First-principles data

Formula, Space group, System, Method, Remark, Computed energy band gap [eV], measured
InPGe, P63/mmc, -, GGA-PBE, doubtful: it relaxed to a cell whose proportions differ from the given one's by over 8%, 0.00, -
cubic magnesium stannide, -, under 2 GPa pressure, r²SCAN0, -, 1.12, "Mg2Sn (antifluorite, Fm-3m) at ambient pressure: band gap 0.33 eV (0 K)"
KTaS3, R3m, under 8 GPa pressure, LDA, -, 0.00, -
HfTaNbN3, P21/m, -, WC, -, 0.00, -
NbRh6Ge6, P6/mmm, -, r²SCAN, -, 0.00, -
zirconium trichloride, P63/mcm, "(0001) biaxial strain, ε∥ = +1.6%, ε⊥ = 0", LDA, -, 0.00, -
ordered Hf0.25Zr0.5Ti0.25O2, P-42m, -, r²SCAN0, -, 6.17, -
ordered In0.5Ga0.5Te, P-6m2, ε_biax = +1.6% in the (0001) plane, rVV10, -, 0.00, -
WVS4, R3m, with the lattice vectors of WMoS4, PBE+D3(BJ), -, 0.00, -
BiSb3S6, -, sheet, HSE06@PBE, -, 1.45, -
NaLaZr2O6, P4/mmm, -, PBE0@PBE, -, 5.71, -
Bi6TeSe5, P3m1, "(0001) biaxial strain, ε∥ = +2%, ε⊥ = 0", PBE+D3(BJ), -, 0.00, -
Al5As2Sb3, I-4m2, +0.5% biaxial strain in the (001) plane, HSE06, -, 1.50, -
ordered Mg0.5Zn0.5O, Cm, under 2 GPa pressure, HSE06@PBE, -, 3.78, Mg0.5Zn0.5O (alloy): band gap 4.5 eV (film)
BiSbSeTe2, R3m, under 3 GPa pressure, TASK, -, 0.36, -
ordered Hf0.5Zr0.5GeO4, Pmmm, with the lattice vectors of HfZrTi2O8, GGA-PBE, -, 0.71, -
TiGeSiO6, P2, -3% strain applied along the [010] axis, HSE06, -, 6.08, -
ordered Zn0.75Hg0.25S0.5Se0.5, Pmm2, with the lattice vectors of Cd3HgS2Se2, HSE06@PBE, -, 0.96, -
Ga2PAs, Cm, -0.8% uniaxial strain along [001], GW (G0W0@PBEsol), -, 1.59, "unstrained Ga2PAs (alloy, F-43m): band gap 2.0 eV (300 K)"
bismuth chloride, Pm-3m, ε_biax = +1% in the (001) plane, LDA, -, 1.03, -
tantalum pentoxide, Pmmn, "under uniaxial strain of -2.25% in the [010] direction, other dimensions fixed", r²SCAN, -, 2.96, unstrained Ta2O5 (phase not stated): band gap 4.2 eV (300 K)
hafnium silicate, I-4m2, with the lattice vectors of HfTiO4, GGA-PBE, -, 3.66, unstrained HfSiO4 (amorphous): band gap 6.0 eV
ordered Hf0.25Ti0.75O2, Cmmm, with the lattice vectors of HfZr3O8, LDA, -, 0.98, -
C5Si, P3m1, ε_biax = -0.75% in the (0001) plane, GGA-PBEsol, -, 0.82, -